Computed values

When HgZnS₂ (P3m1) is calculated with PET-OMAD-S (machine-learned potential), the volume per atom is 22.1 Å^3/atom.

When fluorite-type PtGa₂ is calculated with PBEsol, the volume per atom is 17.3 Å^3/atom. When it is measured, the volume is 17.21 Å³/atom (diffraction).